Calculated properties

Crystal	Space group	Case	Method	Remark	Result	measured
Mg2PtO4	Cmmm	-	PBEsol	-	lowest optical phonon at the zone centre (negative if imaginary) 153.1 cm⁻¹; mean electronic relative permittivity 4.338; long-wavelength refractive index (mean over directions) 2.083	-
lithium niobate-type ZnGeO3	-	-	r²SCAN	-	lattice constant a 5.026 Å; lattice constant c 13.07 Å; density 6.482 g/cm³; mean distance to the nearest neighbour 1.897 Å	-
ordered Sc0.5Al0.5N	P3m1	-1.5% uniaxial strain along [11-20]	r²SCAN	-	lattice constant a 3.318 Å; lattice constant c 5.221 Å; density 3.364 g/cm³; mean distance to the nearest neighbour 1.935 Å; shortest distance from Sc to its first shell of neighbours 2.022 Å; longest distance from Sc to its first shell of neighbours 2.161 Å	-
ordered PbGe0.25Sn0.75	Amm2	-	r²SCAN	-	lowest optical phonon at the zone centre (negative if imaginary) 17.40 cm⁻¹	-
ordered SnSe0.6Te0.4	Immm	-	WC	-	volume 28.9 Å³ per atom	-
InAlB2N4	Pm	-2.25% uniaxial strain along [001], other dimensions held	r²SCAN	-	mean distance to the nearest neighbour 1.682 Å; shortest distance from Al to its first shell of neighbours 1.884 Å; longest distance from Al to its first shell of neighbours 1.946 Å	-
RbZnAs	P-6m2	-	PBEsol	doubtful: the gap is so narrow that the bands may be inverted	hole mass (harmonic mean over directions) 0.151 m_e	-
PtNi	R-3m	-	r²SCAN	-	magnetic moment 0.56 μB per atom	Ni0.5Pt0.5 (alloy, Fm-3m): saturation moment per atom = 0.22 μB (average moment per atom)
alpha-ThSi2-type LaGe2	-	-	HSE06	-	volume 23.9 Å³ per atom	-
Ba2SrCu3O6	C2/m	+0.8% biaxial strain in the (100) plane	PBEsol	-	theoretical band gap 0.00 eV	-
Mg4ZnCdS6	C2/m	-	WC	-	theoretical smallest direct gap 1.630 eV	-
AgTlInAlF6	F-43m	-	LDA	-	formation energy -2.54 eV per atom	-
Li2BiSbSe4	P2/m	-	SevenNet-0 (machine-learned potential)	-	volume 24.1 Å³ per atom	-
Ru2Ge3	P-4c2	at 3 GPa	PBEsol	-	volume 14.8 Å³ per atom	Ru2Ge3 (P-4c2) at ambient pressure: volume = 14.76 Å³/atom (diffraction)
TiCoAuGa	I-4m2	at 4 GPa	rMS-RPBEl	-	theoretical band gap 0.00 eV	-
MgGeP2	I-42d	+2% biaxial strain in the (100) plane	HISS+SOC	without LO-TO splitting	highest zone-center phonon 396 cm⁻¹	-